Calculated properties

Al-site Zr in alumina (Pbcn) (on 1 of 16 sublattice sites) was studied in DFT-r2SCAN (remark: doubtful: differences from other cells or methods may come from unequal k-meshes, smearings or other settings), where its largest single-site spin moment (m_max) equals 0.477 μB.
Ti-site W (6-fold site) in Ti₁₀CuSb₅ (C2) (on 1 of 20 sublattice sites) was studied in BEEF-vdW, where its electronic density of states near the Fermi level (within about 0.4 eV) equals 0.956 states/eV per atom.
Within DFT-PBEsol, Cu-site Au (site 1 of 2) in PtCu₆Zn (P6̄m2) (on 1 of 18 sublattice sites) is found to have an electronic density of states near the Fermi level (within about 0.4 eV) of 0.346 states/eV per atom.
As measured, undoped CuInS2 (I-42d) has a band gap of 1.5 eV (optical absorption and thermoreflectance). In-site Ta in CuAu-type copper indium sulfide (on 1 of 8 sublattice sites) was studied in HSEsol, where its computed widest DOS gap near the Fermi level EF equals 1.202 eV and its computed HOMO-LUMO energy gap ΔEHL equals 0.387 eV.
Within DFT-PBEsol, Zr₄CrZn₃(110) surface (P4/mmm) (d_slab = 6.9 Å) is found to have an electronic density of states near the Fermi level (within about 0.2 eV) of 1.057 states/eV per atom, a spin polarization around the Fermi energy of -6.94 % and a largest single-site spin moment (m_max) of 1.630 μB.
Al substituting for In (site 4 of 4) in CdIn4P4S (R3m) (1 in 16) was studied in DFT-HSE06, where its energy of substitution equals -0.67 eV.
ordered Rb₀.₅Na₂.₅As(010) surface (Immm) (d_slab = 8.9 Å) was studied in DFT-PBEsol, where its γ_surf equals 0.27 J/m2.
The (010) surface of GaAl4As2Sb3 (Cm) (8.4 Å film) was studied in DFT (LDA) (remark: doubtful: it includes the strain energy of another functional's geometry), where its γ_surf equals 0.73 J/m2.
Within DFT-PBEsol, Cu₃InSe₄ (I4̄2m) is found to have a bulk elastic modulus of 72 GPa.
As-site C (next to 4 In) in ordered In₀.₇₅Ga₀.₂₅P₀.₂₅As₀.₇₅ (P1) (on 1 of 12 sublattice sites) was studied in r²SCAN+rVV10, where its energy of substitution equals 2.96 eV.
Within HISS, MoCu₅ (R3̄c) is found to have an electronic density of states near the Fermi level (within about 0.4 eV) of 0.452 states/eV per atom.
Within DFT-r2SCAN, a neutral missing Mg atom in CaMg₂Zn₉ (C2/m) (periodic cell with 36 atoms) is found to have an average outward displacement of the defect's nearest neighbors of -0.031 Å and a displacement d_max of the most displaced host atom of 0.101 Å.
Within DFT-HSE06, MgTaVO₆ (Cm) (remark: doubtful) is found to have a mh* (harmonic average over directions) of 1.968 m0.
Within DFT-HSE06, Ba₅Bi₂O₂(010) surface (C2/m) (d_slab = 11.1 Å) is found to have a computed energy band gap of 0.41 eV.
A neutral missing Te atom (site 1 of 3) in ordered Sn₀.₂Ge₀.₈S₀.₄Te₀.₆ (Cm) (30 atoms per supercell, pure elements as reference) was studied in AM05, where its formation energy equals 1.82 eV.
WPt₁₂ (Im3̄) was studied in r²SCAN+D3(BJ) (remark: doubtful: it includes the strain energy of another functional's geometry), where its formation energy equals -0.06 eV per atom.
Within DFT-PBEsol, Nb₅W₄Al(101) surface (P4/mmm) (d_slab = 12.7 Å) is found to have a γ_surf of 3.27 J/m2.
L10 NiMn (P4/mmm) was studied in DFT (LDA), where its electronic density of states near the Fermi level (within about 0.4 eV) equals 1.033 states/eV per atom, its spin polarization around the Fermi energy equals -20.36 %, its largest single-site spin moment (m_max) equals 3.267 μB, its E_MCA (positive: easy axis, negative: easy plane) equals 0.000 meV/atom, its magnetocrystalline anisotropy energy density (positive for an easy axis) equals 0.000 MJ/m³ and its local orbital moment on the most magnetic species equals 0.013 μB.
Si-site Bi in CuInSiO₄ (Imma) (on 1 of 6 sublattice sites) was studied in DFT-r2SCAN, where its total spin magnetic moment of the cell equals 1 μB and its largest single-site spin moment (m_max) equals 0.391 μB.
Within DFT-PBEsol, Ru₂Si(100) surface (C2/m) (d_slab = 14.6 Å) is found to have a work function of 4.24 eV.
Sc₆Mn₃AlGa₂C₃ (C2/m) was studied in MS-PBEl, where its electronic density of states near the Fermi level (within about 0.4 eV) equals 0.366 states/eV per atom.
ordered Zn₀.₅Cd₀.₅SnO₃ (R3) was studied in SevenNet-0 (machine-learned potential), where its cell volume per atom equals 12.4 Å3/atom.
Within TM, Co₂PdNi₂(101̄1) surface (R3̄m) (d_slab = 8.8 Å) is found to have an electronic density of states near the Fermi level (within about 0.2 eV) of 1.185 states/eV per atom, a spin polarization around the Fermi energy of -69.24 % and a largest single-site spin moment (m_max) of 1.938 μB.
Within DFT-r2SCAN, CaNbB₄(112̄0) surface (P6/mmm) (d_slab = 6.2 Å) is found to have a work function of 3.59 eV.